Mg3Zn4S3Se4 in Imm2, -4.5% biaxial strain in the (001) plane; PBEsol; volume: 21.6 Å^3/atom
cubic double perovskite Sr2AlSbO6; HSE06@PBE; calculated VBM–CBM gap: 3.64 eV
Zn5S4Te in I-4m2, -1.5% biaxial strain in the (001) plane; LDA; elastic strain energy: 2.988 meV atom⁻¹; mean in-plane normal stress in the tension-positive convention: -1.473 GPa
NaLiNb2O6 in R3, +1.5% shear strain between [0001] and [11-20]; PBE0; calculated VBM–CBM gap: 5.28 eV
GeSi3O8 in P2/m, +3% biaxial strain in the (001) plane, other dimensions held; rigid-ion Morse (force field); elastic strain energy: 33.70 meV atom⁻¹; mean in-plane normal stress in the tension-positive convention: 19.58 GPa
cubic titanium dioxide in Fm-3m; PBEsol; total energy with respect to the rutile-type structure: 230.4 meV atom⁻¹
ordered Hg0.25Zn0.75Ba0.5Ca0.5O2 in P4/mmm, -0.8% uniaxial strain along [100]; PBEsol; volume: 14.9 Å^3/atom
beta-lutetium pyrosilicate, on the lattice of Sc2Si2O7; PBEsol; electron band mass: 0.47 mₑ
HfSn3O8 in I-42m; r²SCAN; unit cell dimension a: 5.042 Å; unit-cell parameter c: 10.71 Å; mass density: 8.080 g cm⁻³; mean NN distance: 2.016 Å
HfTaC2 in P2/m, +3.6% uniaxial strain along [100], other dimensions held; PBE; D(E) averaged from about 0.4 eV below to about 0.4 eV above EF: 0.269 states/eV per atom; elastic strain energy: 23.46 meV atom⁻¹; uniaxial stress (tension positive): 17.58 GPa
Fe2MoO4 (molybdenum ferrite) in Imma; PBE+U; largest local magnetic moment (spin contribution): 4.150 μ_B
TaVRu2 in P4/mmm, -1.5% biaxial strain in the (001) plane; PBEsol; D(E) averaged from about 0.2 eV below to about 0.2 eV above EF: 0.868 states/eV per atom; mean Fermi speed: 3.907 10⁵ m/s; mean in-plane normal stress in the tension-positive convention: -5.270 GPa
Ta2NbMoP4 in P3m1, +4.5% biaxial strain in the (0001) plane; PBEsol; volume: 16.0 Å^3/atom
PbFCl-type zirconium oxysulfide; r²SCAN; volume: 13.8 Å^3/atom [observed: ZrOS (P213): volume 15.40 Å³/atom (diffraction)]
GeSe (germanium selenide) in P6_3/mmc; revTPSS (remark: doubtful: it includes the strain energy of another functional's geometry); ΔEf: -0.18 eV per atom [observed: GeSe (Pnma): formation enthalpy -50.3 kJ/mol (298.15 K, fluorine combustion calorimetry)]
rhombohedral lanthanum aluminate in R-3c, +2.4% uniaxial strain along [1-100], other dimensions held; LDA (remark: without LO-TO splitting); highest-frequency Γ mode without LO–TO splitting: 747 cm-1
TaCuAl10 in R-3; PET-OMat-S (machine-learned potential); K0: 92 GPa
Ta2NbN3 in Imm2; PET-MAD-S 1.6 (machine-learned potential); lowest ω_opt(Γ) (< 0 if imaginary): 123.2 cm-1
B2 PtTi in Pm-3m; PBE; volume: 16.1 Å^3/atom [observed: volume 16.26 Å³/atom (diffraction)]
MgCd2S2Se in P3m1; MACE-MPA-0 (machine-learned potential) (remark: without LO-TO splitting); highest-frequency Γ mode without LO–TO splitting: 326 cm-1
Sc5Ru3 in P63/mcm; optB88-vdW; D(E) averaged from about 0.4 eV below to about 0.4 eV above EF: 0.735 states/eV per atom
Cd2Mn3O8 in C2/m; PBEsol; calculated VBM–CBM gap: 0.69 eV
ordered Sc0.25Ga0.25Al0.5N in P-42m, +0.75% shear strain between [001] and [100]; PBE0; calculated minimum direct band gap: 5.461 eV
BaPbTi2O6 in P4mm; PBE; ΔEf: -2.70 eV per atom